* ZrTiSi2 (space group Pmc21, #26): PW91 calculated band gap 0.0 eV
* Ca2OsH6 (space group Fm-3m, #225): PBE0@PBE calculated band gap 4.8 eV
* Fe4Co (space group I4/m, #87): PBE calculated band gap 0.0 eV
* tetragonal CaTiO3 perovskite: HSE06 calculated band gap 3.8 eV; vs measured: CaTiO3 (Pnma): band gap = 3.51 eV (powder, 295 K, UV-vis)
* HfVN2 (space group P-6m2, #187), (11-20) surface, film thickness 8.8 Å: r2SCAN calculated band gap 0.0 eV
* In3P2As (space group Imm2, #44), (010) surface, film thickness 6.3 Å: PW91 calculated band gap 0.5 eV
* InGaTe2 (space group P63mc, #186): HSE06@PBE calculated band gap 0.7 eV
* GeBi2Te4 (space group R-3m), sheet, 1 layer: LDA calculated band gap 1.0 eV; vs measured: bulk GeBi2Te4 (trigonal, R-3m): band gap = 0.19 eV